Calculated properties

When Al1 N6 Sc3 Y2 (Pmmm) is calculated with PET-OMat-S (machine-learned potential) (remark: doubtful: the cell and its end members may not have kept one structure), the enthalpy of mixing ΔH$_{mix}$ from the Pmmm end members YSc$_2$N$_3$ and YAl$_2$N$_3$ is 38.48 meV per atom.
When Ge1 Si1 Zr2 (P2$_1$/m) is calculated with DFT (PBE), the volume per atom is 18.3 Å^3/atom.
When the (110) surface of AlSb (F-43m) (13.1 Å film) is calculated with PBE+D4, the electron affinity is 4.28 eV. As measured, the (110) surface of AlSb (F-43m) has an electron affinity of 3.6 eV ((110) face, photoelectric threshold minus the band gap).
We ran hybrid DFT (HSE06) on beta-silicon nitride (P6$_3$/m) and found that its theoretical largest E$_g$ near the Fermi energy is 5.787 eV and its theoretical occupied-unoccupied gap is 5.787 eV. In experiments on Si3N4 (amorphous), the band gap is 5.0 eV (approximate value).